DFT results

## 4Hb-TaSe$_2$, Se-site Bi (site 1 of 2), substitution level 1/24
PBE+D3(BJ) results
cell parameter a: 3.430 Å
c: 24.72 Å
mean dopant–neighbour distance over the 3 closest atoms: 2.957 Å
change in cell volume per atom: 0.638 %

## Ni7Sn4 in P-6m2
PBE results
cell parameter a: 4.260 Å
c: 10.42 Å

## Zr$_3$Ti$_4$PdSi$_8$ in Pm, Ti-site Sc (site 1 of 4), 12.5% Sc-doped
PBE results
cell parameter a: 8.531 Å
b lattice parameter: 3.707 Å
c: 8.596 Å
mean dopant–neighbour distance over the 7 closest atoms: 2.732 Å
change in cell volume per atom: 1.095 %

## RbAu3Se2 in P-3m1, Sb substituting for Se, 16.7% Sb
PBEsol results
remark: doubtful
cell parameter a: 5.938 Å
c: 5.512 Å
change in cell volume per atom: -0.328 %

## WMoGeSi$_3$ in Cm
PBEsol results
cell parameter a: 8.544 Å
b lattice parameter: 3.224 Å
c: 6.454 Å
angle β between the conventional lattice vectors a and c: 112.2 deg

## ScNb$_3$Re$_2$ in Cm
PBE results
cell parameter a: 9.307 Å
b lattice parameter: 5.300 Å
c: 5.475 Å

## CoSi$_2$, (110)-cut slab, slab thickness of about 9 Å
PBEsol results
cell parameter a: 3.756 Å
b lattice parameter: 5.312 Å
avg. NN distance r$_{NN}$: 2.292 Å
out-of-plane distance between the outermost atoms: 7.567 Å

## Sc$_4$InN$_5$ in C2/m, N-site C (next to 1 In and 5 Sc), substitution level 1/15
PBE results
cell parameter a: 10.69 Å
b lattice parameter: 3.243 Å
c: 7.917 Å
mean dopant–neighbour distance over the 6 closest atoms: 2.294 Å
change in cell volume per atom: 0.767 %

## AgCdSb in F-43m, Si substituting for Sb, 1 in 8
PBE results
cell parameter a: 6.641 Å
mean dopant–neighbour distance over the 4 closest atoms: 2.714 Å
change in cell volume per atom: -1.905 %

## LiHg$_3$ in P6$_3$/mmc, Li-site Mg, 16.7% Mg-doped, under +1.2% (0001) epitaxial strain
PBEsol results
cell parameter a: 6.318 Å
c: 4.746 Å
mean dopant–neighbour distance over the 12 closest atoms: 3.089 Å
change in cell volume per atom: 0.703 %

## In$_2$SeS in Cm
PBE+D3(BJ) results
cell parameter a: 16.54 Å
b lattice parameter: 3.961 Å
c: 12.32 Å

## tetragonal perovskite PbTiO$_3$
PBEsol results
cell parameter a: 3.875 Å
density: 7.998 g cm⁻³
avg. NN distance r$_{NN}$: 1.999 Å
average distance d$_{avg}$ from Pb to the 8 nearest atoms: 2.645 Å
experiment: a = 3.9 Å (tetragonal perovskite, ceramic, 300 K, powder XRD), density 7.82 g/cm³ (macedonite, tetragonal perovskite)

## VMo$_3$Te$_8$ in Pm
r²SCAN+D3(BJ) results
cell parameter a: 6.363 Å
b lattice parameter: 3.506 Å
c: 13.42 Å
density: 7.554 g cm⁻³
avg. NN distance r$_{NN}$: 2.710 Å
angle β between the conventional lattice vectors a and c: 93.32 deg

## GdSb in Fm$\bar{3}$m, Sb-site Bi, substitution level 1/16
PBEsol results
cell parameter a: 6.180 Å
mean dopant–neighbour distance over the 6 closest atoms: 3.118 Å
change in cell volume per atom: 0.381 %

## SnGeO$_4$ in P2$_1$/c
PBEsol results
cell parameter a: 4.908 Å
b lattice parameter: 4.911 Å
c: 4.930 Å
density: 7.149 g cm⁻³
avg. NN distance r$_{NN}$: 1.920 Å
angle β between the conventional lattice vectors a and c: 93.36 deg

## MgCdZn$_6$O$_8$ in Cm, O-site N (site 2 of 6), substitution level 1/16
PBEsol results
cell parameter a: 10.53 Å
b lattice parameter: 6.539 Å
c: 7.719 Å
mean dopant–neighbour distance over the 4 closest atoms: 1.981 Å
change in cell volume per atom: 0.019 %

## MnB2 in P6/mmm
PBEsol results
cell parameter a: 2.987 Å
c: 2.886 Å
experiment: a = 3.006, c = 3.038 Å (powder, 300 K, X-ray diffraction)

## Zr$_2$SiGeO$_8$ in C2
r2SCAN results
cell parameter a: 6.805 Å
b lattice parameter: 10.56 Å
c: 4.812 Å

## beta-Ga2O3 in C2/m, N substituting for O (site 3 of 3), 8.33% N
PBEsol results
cell parameter a: 12.33 Å
b lattice parameter: 3.058 Å
c: 5.829 Å
mean dopant–neighbour distance over the 3 closest atoms: 1.930 Å
change in cell volume per atom: 1.123 %

## Cd$_4$ZnTe$_5$ in Cm, Te-site Sb (site 5 of 5), substitution level 1/15
PBEsol results
cell parameter a: 7.835 Å
b lattice parameter: 4.529 Å
c: 18.73 Å
mean dopant–neighbour distance over the 4 closest atoms: 2.691 Å
change in cell volume per atom: -0.253 %

## ZrSe$_2$, 2D sheet
PBE results
cell parameter a: 3.797 Å
avg. NN distance r$_{NN}$: 2.704 Å
out-of-plane distance between the outermost atoms: 3.167 Å
average distance d$_{avg}$ from Zr to the 6 nearest atoms: 2.704 Å

## Hf2W2AlC3 in P-3m1
PBE results
cell parameter a: 3.212 Å
c: 23.92 Å

## Li$_3$As in Pm$\bar{3}$m
PBEsol results
cell parameter a: 3.934 Å
density: 2.612 g cm⁻³
avg. NN distance r$_{NN}$: 2.782 Å
smallest interatomic separation: 2.782 Å
experiment: Li3As (P63/mmc): density 2.45 g/cm³ (X-ray density)

## CoNiAl2 in P4/mmm, Ru substituting for Co, 1 in 8
PBEsol results
cell parameter a: 2.850 Å
c: 5.729 Å
mean dopant–neighbour distance over the 8 closest atoms: 2.496 Å
change in cell volume per atom: 1.137 %